Calculated properties

Within PET-OMAD-S (machine-learned potential), ordered Cd0.75Zn0.25S0.5Te0.5 in #160 (remark: without LO-TO splitting) is found to have a highest phonon wavenumber at q = 0 (without LO–TO splitting) of 305 cm-1. MoNb3V8 in #115 was studied in DFT (r2SCAN), where its cell volume per atom equals 14.8 Å³ per atom. H2TeZr in #160 was studied in DFT (PBEsol), where its C44 equals 39.54 GPa, its Hill-averaged Poisson ratio equals 0.234, its longitudinal sound velocity vl (polycrystalline) equals 5.121 km/s, its transverse acoustic velocity vT in polycrystalline form equals 3.017 km/s and its Debye temperature from elastic wave velocities equals 416.0 K. Within DFT-LDA, Hf2InMo in #65 is found to have a calculated bandgap energy of 0.00 eV. Within HSEsol, BCuHgS4Zn in #82 is found to have a K0 of 94 GPa. AuCa2 in #64 (under uniaxial strain of +0.5% in the [100] direction) was studied in DFT (PBEsol), where its cell volume per atom equals 32.6 Å³ per atom. Within DFT (PBEsol), rhombohedral GaLaO3 in #167 (external pressure of 5 GPa) (remark: without LO-TO splitting) is found to have a highest phonon wavenumber at q = 0 (without LO–TO splitting) of 729 cm-1. Al5As3GaN3 in #156 was studied in DFT (r2SCAN), where its cell volume per atom equals 15.9 Å³ per atom. IrCu8 in I4/mmm (+0.75% uniaxial strain along [110]) was studied in DFT (r2SCAN) (remark: without LO-TO splitting), where its highest phonon wavenumber at q = 0 (without LO–TO splitting) equals 241 cm-1. Ir2Cu5 in C2/m was studied in DFT (PBEsol), where its K0 equals 214 GPa. In experiments on PW (Pnma), the volume is 14.39 Å³/atom (diffraction). MnP-type PW was studied in DFT-LDA, where its cell volume per atom equals 14.1 Å³ per atom. Within HISS, BNi in #12 is found to have an electronic density of states near the Fermi level (within about 0.4 eV) of 0.125 states/eV per atom. Within DFT (r2SCAN), ordered Ta2Si0.75Ge0.25 in #89 is found to have a ρ of 13.71 g/cc, a mean nearest-neighbor separation of 2.590 angstrom, a unit-cell edge length a of 6.174 angstrom, a c-axis length of 5.098 angstrom and an average Ge-site bond length (10 nearest neighbors) of 2.644 angstrom. Within r2SCAN+D3(BJ), CaPSr in #10 is found to have a cell volume per atom of 37.9 Å³ per atom. AgGa2Ge in #123 was studied in DFT (PBEsol), where its K0 equals 77 GPa. Ga4Pb in #87 (keeping the Al4Pb lattice) was studied in DFT (r2SCAN), where its mean nearest-neighbor separation equals 2.836 angstrom and its average Ga-site bond length (12 nearest neighbors) equals 3.020 angstrom.